NbNiSn (F-43m), at 3 GPa
functional: r2SCAN+rVV10
volume: 17.3 Å³ per atom

Sn2Ir (Fm-3m)
functional: vdW-DF-cx
volume: 21.5 Å³ per atom
experiment: volume 21.22 Å³/atom (diffraction)

SnCSi6 (P-42m)
functional: LDA
volume: 18.1 Å³ per atom

Mg2TiZn6 (P6/mmm)
functional: SevenNet-l3i5 (machine-learned potential)
volume: 16.3 Å³ per atom

Ga2Au2Se3S (Pm)
functional: rVV10
volume: 25.2 Å³ per atom

vacancy-ordered double perovskite Rb2SeBr6
functional: HSE06
volume: 34.6 Å³ per atom

MgAlIn2 (I-4m2), +3% biaxial strain in the (001) plane
functional: r²SCAN
volume: 22.4 Å³ per atom

Ca2MnI6 (P-31m)
functional: LDA
volume: 34.6 Å³ per atom